| compound | symmetry | system | functional | remark | result | experimental value |
|---|---|---|---|---|---|---|
| rhombohedral Sn₇S₃SeTe₃ | #160 | - | TM | doubtful: it includes the strain energy of another functional's geometry | heat of formation -0.4 eV/atom | - |
| MoRh8 | I4/mmm | - | PET-OMAD-S (machine-learned potential) | - | wavenumber of the lowest-lying optical phonon at the Brillouin zone centre (negative if imaginary) 141.7 cm^-1 | - |
| orthorhombic FeCe₂Ge₄ | #38 | +1% uniaxial strain along [100] | r2SCAN | - | net spin moment 0.3 μB/atom | - |
| trigonal ZrSc₂Sr₃O₉ | #164 | - | PBEsol | - | heat of formation -3.0 eV/atom | - |
| monoclinic PbGe₄S₂Te₃ | #8 | - | mBEEF | doubtful: it includes the strain energy of another functional's geometry | heat of formation -0.1 eV/atom | - |
| orthorhombic Ni₃Fe₈Mn | #47 | at 2.5 GPa | r2SCAN | - | volume 12 Å³/atom | - |
| cubic VGdO₃ | #221 | on the lattice of PrVO3 | PBEsol | - | mean nearest-neighbor separation 2.060 angstrom; mean Gd-site bond distance (CN = 12) 2.690 angstrom | - |
| rhombohedral SnCu₆ | #166 | +2.25% biaxial strain in the (10-10) plane | r2SCAN | - | DOS near E_F (about ±0.2 eV) 0.287 states/eV per atom; total energy per atom referenced to zero strain 3.715 meV per atom; average in-plane stress (tensile positive) 1.848 GPa | - |
| CBr3F3Ge | C2/m | on the lattice of CCl3F3Ge | rVV10 | - | directionally averaged hole effective mass (harmonic mean) 1.748 m_e | - |
| beta-HgS | - | +1.5% biaxial strain in the (001) plane | HSE06 | doubtful: the k-mesh, or the interpolation on it, may be too coarse | total energy per atom referenced to zero strain 2.493 meV per atom; average in-plane stress (tensile positive) 0.897 GPa | - |
| monoclinic La₆Sb₃PSe₂ | #12 | - | r2SCAN | - | DOS near E_F (about ±0.4 eV) 0.354 states/eV per atom; Voigt–Reuss–Hill shear modulus 36.29 GPa; E_Hill 91.37 GPa; Hill-averaged Poisson ratio 0.259; longitudinal acoustic velocity (polycrystalline average) 4.292 km/s; polycrystalline transverse sound velocity 2.447 km/s | - |
| monoclinic Co₂MgO₃ | #12 | - | PET-OMat-S (machine-learned potential) | - | wavenumber of the lowest-lying optical phonon at the Brillouin zone centre (negative if imaginary) 176.9 cm^-1 | - |
| monoclinic CdLi₄N₂ | #12 | +2.4% biaxial strain in the (0001) plane, other dimensions held | r2SCAN | - | mean nearest-neighbor separation 2.065 angstrom; minimum first-shell distance around Li 2.026 angstrom; longest Li–X distance (X = first-shell neighbor) 2.535 angstrom | - |
| tetragonal Cu₂Y₂Mg | #127 | - | r2SCAN | - | lattice constant a 7.658 angstrom; unit-cell edge length c 3.675 angstrom; density 5.072 g/cc; mean nearest-neighbor separation 2.827 angstrom | a = 7.627, c = 3.741 Å (X-ray diffraction) |
| In2Ge2Te7 | Fd-3m | - | r2SCAN | - | heat of formation 0.1 eV/atom | - |
| orthorhombic AlPtYGe | #63 | -3% biaxial strain in the (001) plane | r2SCAN | - | longest Ge–X distance (X = first-shell neighbor) 2.479 angstrom | - |